First-principles data

As measured, Y2O3 (C) has a formation enthalpy of -1905.3 kJ/mol (298 K). When Y2O3 [P63/mmc] is calculated with DFT (r2SCAN), the formation energy is -3.77 eV per atom. When RbK2Br3 [P-3m1] is calculated with hybrid DFT (HSE06), the formation energy is -1.93 eV per atom. When Ba3MgN [Pm-3m] is calculated with DFT (PBEsol), the formation energy is -0.25 eV per atom. When Al5P2As2Bi [R3m] is calculated with r2SCAN+D3(BJ)-ATM, the formation energy is -0.46 eV per atom. When Ba2ZnO2Cl2 [C2/m] is calculated with SevenNet-l3i5 (machine-learned potential), the formation energy is -2.28 eV per atom. We ran DFT (r2SCAN) on Ga4PAs2Sb [Amm2] and found that its formation energy is -0.37 eV per atom. When Pb2HfTiO6 [Imm2] is calculated with MACE-MPA-0 (machine-learned potential), the formation energy is -2.51 eV per atom. When HfNi2Si2 [I4/mmm] is calculated with TPSS (remark: doubtful: it includes the strain energy of another functional's geometry), the formation energy is -0.79 eV per atom. We ran DFT (PBEsol) on LaSnO [P4/nmm] and found that its formation energy is -2.25 eV per atom. When Ta7Ir [I4/mmm] is calculated with r2SCAN+rVV10, the formation energy is -0.24 eV per atom. When SrZn3 [R-3m] is calculated with PET-OMat-S (machine-learned potential), the formation energy is -0.22 eV per atom. In the lab, Ti3Al (P63/mmc) shows a formation enthalpy of -100 kJ/mol. We ran DFT (LDA) on L12 Ti3Al and found that its formation energy is -0.28 eV per atom. When Ti2TaNbC4 [P2/m] is calculated with DFT (PBEsol), the formation energy is -0.84 eV per atom. We ran BEEF-vdW on Sc6AsPS4 [C2/m] and found that its formation energy is -1.76 eV per atom. When MnFeCo2Ni6 [Pm] is calculated with AM05 (remark: doubtful: it includes the strain energy of another functional's geometry), the formation energy is 0.04 eV per atom. We ran DFT (LDA) on TlIn4Br3I2 [C2/m] and found that its formation energy is -0.81 eV per atom. When RuBiSe [P21/c] is calculated with vdW-DF3-opt1 (remark: doubtful: it includes the strain energy of another functional's geometry), the formation energy is -0.25 eV per atom. We ran hybrid DFT (HSE06) on CaAl [Cmcm] (remark: doubtful: it includes the strain energy of another functional's geometry) and found that its formation energy is -0.24 eV per atom. When K2SeI4 [I4/mmm] is calculated with DFT (PBEsol), the formation energy is -1.01 eV per atom. We ran DFT (PBEsol) on YSeO3F [P21/m] and found that its formation energy is -2.45 eV per atom. We ran PET-OMat-S (machine-learned potential) on Cd2Mn2SeTe3 [P3m1] (remark: not the ground state) and found that its formation energy is -0.33 eV per atom. We ran DFT (r2SCAN) on CaCuMnGe2 [I-4m2] and found that its formation energy is -0.46 eV per atom. When Zn2ScPd3 [P4/mmm] is calculated with WC, the formation energy is -0.69 eV per atom. When Tl3TaS4 [I-43m] is calculated with DFT (LDA), the formation energy is -0.77 eV per atom. We ran PET-OMat-S (machine-learned potential) on PrCoSi [P4/nmm] (remark: doubtful: it relaxed to a cell whose proportions differ from the given one's by over 8%) and found that its formation energy is -0.66 eV per atom. We ran RPA@r2SCAN on NaLiSe2 [P-6m2] and found that its formation energy is -1.01 eV per atom. We ran hybrid DFT (HSE06) on RbLiMgSe2 [I-4m2] and found that its formation energy is -1.43 eV per atom. We ran RPA@PBEsol on CoSF [P3m1] (remark: doubtful: it includes the strain energy of another functional's geometry) and found that its formation energy is -1.05 eV per atom. We ran optB88-vdW on YHCl2 [P63/mmc] and found that its formation energy is -2.14 eV per atom. When CaGeSe2 [Pm] is calculated with DFT (r2SCAN), the formation energy is -1.24 eV per atom. When Sr3Al2S6 [I4/mmm] is calculated with DFT (PBEsol), the formation energy is -1.64 eV per atom. We ran r2SCAN+rVV10 on Cs2SnCl2I2 [I4/mmm] (remark: doubtful: it includes the strain energy of another functional's geometry) and found that its formation energy is -1.70 eV per atom.